Calculated properties

- WSiC2 (R3m): HSE06 hybrid DFT computed band gap 0.00 eV
- WRuAl2 (I4/mmm, #139), using the WRuNi2 cell parameters: WC D(E) averaged from about 0.2 eV below to about 0.2 eV above E_F 0.588 states/eV per atom, ⟨v_F⟩ 6.177 10⁵ m/s
- CuGaSSe (I212121, #24), using the CuInSSe cell parameters: PBE0 computed min. direct gap 1.847 eV [lab value: unstrained CuGaSSe (I-42d): band gap = 2.08 eV (experimental value quoted from Samanta)]
- Al2SbAs (P4/mmm): HSE06 hybrid DFT compression modulus 77 GPa